Simulation summary

When Au1 Li1 S1 (Cmme, #67) is calculated with r2SCAN+rVV10, the enthalpy of formation is -0.77 eV/atom.

We ran a learned potential, on a structure that the potential relaxed and DFT didn't on O50 Pb29 (C2/m, #12) and found that its V_MLIP (MLIP-relaxed geometry, not DFT-relaxed) is 16.34 A^3/atom, its MLFF formation energy E_form of the MLFF-optimised structure without DFT re-optimisation is -0.940 eV/atom and its MLP-predicted formation energy with respect to competing phases for a structure relaxed by the MLP only, without DFT is 49 meV/atom.

We ran r²SCAN on C2 Cu1 N2 Tl1 (P2₁/c, #14) and found that its calculated band-gap energy is 2.14 eV.

We ran r2SCAN+rVV10 on Ag1 Cr1 Fe1 O5 (C2/c, #15) and found that its enthalpy of formation is -1.47 eV/atom.

We ran r²SCAN on NaOs3O9 (P-3m1) and found that its maximum local magnetic moment is 0.38 μ_B, its magnetic polarization J is 0.00 T, its magnitude of the spin polarization at the Fermi level is 0.0 % and its energy of the lowest non-ferromagnetic order relative to the ferromagnetic state is -12 meV per magnetic atom.

We ran r²SCAN on Lu1 Pt1 (Pnma, #62) and found that its bulk modulus K is 121 GPa.

When O6 Rb2 Sn1 Te1 (P3̄1c, #163) is calculated with r²SCAN, the net spin moment is 0.00 Bohr magnetons per atom.

We ran HSE on F6 Na1 Rb1 Zr1 (Cmcm, #63) and found that its calculated band-gap energy is 9.04 eV.

We ran r2SCAN+rVV10 on S3 Ta1 Tl1 (P6₃mc, #186) and found that its mean atomic volume is 24.4 A^3/atom. In experiments on S3 Ta1 Tl1 (Pnma), the volume is 22.97 Å³/atom (diffraction).

We ran r²SCAN on Cd1 S2 (Pnnm, #58) and found that its mean atomic volume is 21.8 A^3/atom.

When LiBaI3 (P21/m) is calculated with r²SCAN, the calculated smallest direct band-gap energy Eg,dir is 3.65 eV.

We ran r2SCAN+rVV10 on Cs1 O4 Tl2 V1 (Imm2, #44) and found that its calculated smallest direct band-gap energy Eg,dir is 3.45 eV.